Computed values

Crystal; Space group; Case; Method; Result; lab value
CaLaPt4; F-43m, No. 216; -; MS-B86bl; N(E) within ~0.2 eV of EF 0.727 states/eV per atom; -
Pt2Cu2Al; I4/mmm, No. 139; lattice parameters set to Co2Cu2Al values; DFT (PBEsol); N(E) within ~0.2 eV of EF 0.238 states/eV per atom; -
Au2Cu2InSn; I4mm, No. 107; -; HSE06 hybrid DFT; N(E) within ~0.2 eV of EF 0.238 states/eV per atom; -
Sn2PbSi; P3m1, No. 156; at 4.5 gigapascals; r2SCAN meta-GGA; N(E) within ~0.2 eV of EF 0.163 states/eV per atom; -
cubic perovskite calcium ferrate(IV); -; lattice parameters set to SrFeO3 values; r2SCAN meta-GGA; "N(E) within ~0.2 eV of EF 0.160 states/eV per atom; spin polarization near EF 17.90 %; max. atomic spin moment ms 3.314 μ_B"; CaFeO3 (Pnma): ordered moment 3.5 μB (for Fe, the larger of two Fe moments, in a spiral model, at 15 K, by neutron diffraction, on a powder)
Ti3ZnGa3Ge2; P-62m, No. 189; -; HSE06 hybrid DFT; N(E) within ~0.2 eV of EF 0.370 states/eV per atom; -
SrPdMg; P-6m2, No. 187; -; vdW-DF3-opt1; "N(E) within ~0.2 eV of EF 0.433 states/eV per atom; average electron speed at the Fermi level 6.404 10⁵ m/s"; -
Hf2ScN; P6_3/mmc, No. 194; +2.4% strain applied along the [11-20] axis; r²SCAN+SOC; N(E) within ~0.2 eV of EF 0.772 states/eV per atom; -